Formula	Space group	Case	Theory	Remark	Mean atomic volume [Å^3/atom]	experiment
AsSc2Te	R-3m, #166	uniaxial strain ε = +2% along [11-20]	LDA	-	21.6	-
MgHg4S5	P3m1	P3m1 order with 10% unlike pairs	SevenNet-0+D3(BJ) (machine-learned potential)	-	25.2	-
SiH4 (monosilane)	I-43m, #217	at 1 gigapascals	rVV10	-	11.0	-
GePt2Si	P4/nmm, #129	-	LDA	-	14.9	-
AsO2	Pmna	at 6 GPa	r2SCAN+D3(BJ)	-	12.0	AsO2 (Pnma) at ambient pressure: volume = 13.63 Å³/atom (diffraction)
2H-niobium diselenide	-	-	optB88-vdW	-	23.0	volume = 21.44 Å³/atom (diffraction)
β-calcium nitride	-	-	PET-MAD-S 1.6 (machine-learned potential)	-	18.1	-
Sc3IrRhPb	I4/mmm	-	PBEsol	-	18.9	-
Cu3Pt	Pm-3m, #221	uniaxial strain ε = +3% along [110]	rVV10	-	13.3	-
Na2Se4SnZn	I-42m, #121	at 2 gigapascals	MACE-MPA-0 (machine-learned potential)	-	23.8	-
NaLiBeGeSe4	I-4	-0.5% uniaxial strain along [001]	PET-MAD-S 1.6 (machine-learned potential)	-	23.1	-
RuTa5	C2/m, #12	-	MACE-MPA-0 (machine-learned potential)	-	17.4	-
C6CrNbTa4	P2/m, #10	-	HISS	-	10.7	-
WNi2	I4/mmm	-	LDA	-	11.8	-
AgIr7	Fm-3m, #225	-	HSE06	-	14.3	-
GeHgSe4Sr	Ama2, #40	-	r2SCAN	-	28.5	volume = 27.61 Å³/atom (293 K, diffraction)
C2H6N10S2	P-1	-0.5% biaxial strain in the (001) plane	HSE06+D3	-	10.6	-
CoCrO6Pr2	R-3, #148	-	r2SCAN	doubtful: the cell isn't fully relaxed	11.4	-
PbSn2Te4Zn	P4mm, #99	at 2 gigapascals	PET-OMAD-S (machine-learned potential)	-	28.5	-
D022 Pd3Ta	-	-	PBEsol	-	14.9	volume = 15.01 Å³/atom (diffraction)
Ga3AlP2SbAs	P1	at 2 GPa	HSE06	-	22.4	-
C2F4 (tetrafluoroethene)	P21/c, #14	at 2 gigapascals	HSE06+D3	-	11.4	-
SrCaPdNiAs4	P1	+1% uniaxial strain along [100]	MACE-MPA-0 (machine-learned potential)	-	20.8	-
Fe2La2O3S2	I4/mmm, #139	uniaxial strain ε = +2.4% along [110]	r2SCAN	-	16.3	-